Computed values

Ca2ScRh7P3 (I-4m2, #119), neutral rhodium vacancy (VRh) (site 2 of 4), pure-element reservoirs, 26-atom supercell by PET-OMat-S (machine-learned potential) => formation energy E_f 1.1 eV
La3Rh9B2Ge (P-3m1, #164), neutral rhodium vacancy (VRh) (14-fold site), pure-element reservoirs, 30-atom supercell by r²SCAN+rVV10+SOC (remark: doubtful: it includes the strain energy of another functional's geometry) => formation energy E_f 1.1 eV
D019 WIr3 (P63/mmc) by BLYP => V/N 16 Å3/atom [expt.: volume = 14.35 Å³/atom (diffraction)]
Y5PtS4 (I4/mmm), (100) surface, 3.9 Å film by r²SCAN => work function φ 3.0 eV
Ba2ScBiO6 (R-3, #148) by SOGGA => V/N 14 Å3/atom
BaSrAg2Sb2Se6 (Pm, #6) by DFT-LDA => formation energy -0.8 eV/atom
LiGaPb2O6 (P-31m), (10-10) surface, 4.7 Å film by HSEsol => computed lowest direct bandgap 1.547 eV
(010) CuMnBiSe3 surface (P21/m, #11), 3.9 Å slab by r²SCAN (remark: not the ground state) => surface energy per unit area 0.2 J m⁻²
Sc3FeC3 (Cmcm, #63), neutral scandium vacancy (VSc) (site 1 of 2), pure-element reservoirs, 28-atom supercell by HSE (remark: doubtful: it includes the strain energy of another functional's geometry) => formation energy E_f 4.7 eV
cubic perovskite barium stannate by HLE16 => computed widest gap in the density of states around E_F 0.920 eV, computed energy gap between occupied and unoccupied states 0.920 eV [expt.: band gap = 3.1 eV (perovskite)]
(110) Mg3Gd surface (Fm-3m, #225), 5.1 Å slab by LDA (VWN) (remark: not the ground state) => magnetic moment 1.8 μ_B/atom
Y5PdTe4 (I4/m, #87) by r²SCAN+SOC => formation energy -1.4 eV/atom